Formula, Space group, Case, observed, Functional, Remark, Result
Mn2FeGa, P4/mmm, -, -, RPA@PBEsol, doubtful: it includes the strain energy of another functional's geometry, ΔEf -0.1 eV per atom
PbIrZr, "P-62m, No. 189", -, -, HSE06, -, average DOS within approximately ±0.2 eV of the Fermi level 0.154 states/eV per atom
LuAlH6, R-3m, -, -, PBEsol, -, volume per atom 8 Å^3/atom
HgCdS2, "Pna21, No. 33", +0.75% (001) biaxial strain, -, r2SCAN, -, me* 0.09 m_0
C8H6F3NO, "P-1, No. 2", under 1.5 GPa, "C8H6F3NO (P-1) at ambient pressure: volume 10.30 Å³/atom (150 K, diffraction)", rVV10, -, volume per atom 9 Å^3/atom
RhFeBaO6, "P312, No. 149", -, -, HSE06, doubtful, theoretical VBM–CBM gap 1.6 eV
NbTiSc2Ge2, "P-4m2, No. 115", +1.5% (001) biaxial strain, -, PET-OMAD-S (machine-learned potential), -, volume per atom 19 Å^3/atom
CaBaNH, "P63mc, No. 186", +1.2% uniaxial strain parallel to [0001], -, vdW-DF-cx, doubtful, mh* (harmonic average over directions) 1.740 m_0
NbTaBi2O8, "P2/c, No. 13", -, -, SevenNet-l3i5+D3(BJ) (machine-learned potential), -, GH 32.42 GPa; Young's modulus (Voigt–Reuss–Hill average) 89.50 GPa; VRH Poisson's ratio 0.381; aggregate compressional wave velocity VP 4.838 km s⁻¹; polycrystalline transverse sound velocity 2.125 km s⁻¹; elastic-constant Debye temperature TD 284.6 K
ZnCdMg2O4, "P3m1, No. 156", -, -, HISS, -, me* 0.41 m_0
Nb2WTaS8, "P3m1, No. 156", -, -, HSE06+D3(BJ), -, theoretical VBM–CBM gap 0.0 eV
Ni2NpGe2, "P4/mmm, No. 123", +0.5% uniaxial strain parallel to [001], -, HSE06, -, average DOS within approximately ±0.4 eV of the Fermi level 0.636 states/eV per atom; highest spin moment of any atom 3.236 μB
Ag2Mn3, "I4/mmm, No. 139", -, -, HSE06, without LO-TO splitting, highest Γ-point phonon frequency 202 cm-1
MnN, I4/mmm, -1% biaxial strain in the (100) plane, "unstrained MnN (θ, tetragonally distorted rocksalt, I4/mmm): ordered moment 3.3 μB (for Mn, 298 K, neutron powder diffraction)", HSE06, -, average DOS within approximately ±0.4 eV of the Fermi level 0.209 states/eV per atom; highest spin moment of any atom 3.523 μB
Al2Se3, Pna21, at 3 GPa, Al2Se3 (Cc) at ambient pressure: volume 24.63 Å³/atom (diffraction), PET-MAD-S 1.6 (machine-learned potential), -, volume per atom 21 Å^3/atom
TeAsI, "C2/m, No. 12", -, -, sX-LDA, -, volume per atom 30 Å^3/atom
GaYN2, "P-3m1, No. 164", -, -, PBEsol, -, imaginary part of the refractive index at 193 nm 1.833
Ti3Ni2AgAl15, Cm, -, -, HSE06, -, theoretical VBM–CBM gap 0.0 eV
InV4C2As, "P-6m2, No. 187", -, -, PET-OMat-S (machine-learned potential), -, volume per atom 13 Å^3/atom
GaVGe, "P3112, No. 151", lattice fixed to that of VSiGe, -, r2SCAN, -, theoretical VBM–CBM gap 0.0 eV
C12H4F4Cl2O2, "P-1, No. 2", under 3 GPa, -, r2SCAN, -, theoretical lowest direct band-gap energy E_dir 1.284 eV
ErSBr, "Pmmn, No. 59", -, -, r2SCAN+D3(BJ), doubtful, mh* (harmonic average over directions) 0.437 m_0
Hf2GeAs3, "P-4m2, No. 115", -, -, PBEsol, -, theoretical VBM–CBM gap 0.0 eV
GeSi7C2, R3m, -, -, SevenNet-0 (machine-learned potential), -, c44 47.40 GPa; VRH Poisson's ratio 0.313; empirical-model Hv 6.616 GPa; aggregate compressional wave velocity VP 7.323 km s⁻¹; polycrystalline transverse sound velocity 3.819 km s⁻¹; elastic-constant Debye temperature TD 502.7 K